- AgYGe2S4 (P2/m): LDA volume 19 Å³ per atom
- Bi2Ba2O2Te3 (C2/m): r2SCAN volume 31 Å³ per atom
- KSrI3 (Cmcm), at 4 GPa: r2SCAN volume 37 Å³ per atom
- ordered PbGe0.5Sn0.5 (Pmm2): HSE06 volume 35 Å³ per atom
- SnNi2Zr (P63/mmc): vdW-DF3-opt1 volume 16 Å³ per atom [experiment: SnNi2Zr (Fm-3m): volume = 15.38 Å³/atom (diffraction)]
- ordered Ge0.75Si0.25 (Pmma), -1.5% equibiaxial strain in (010): PBEsol volume 21 Å³ per atom
- TlScGeBr6 (P312): PBEsol volume 33 Å³ per atom
- Ga2Al3Sb2As3 (Cm), +1% equibiaxial strain in (001): PET-OMAD-S (machine-learned potential) volume 25 Å³ per atom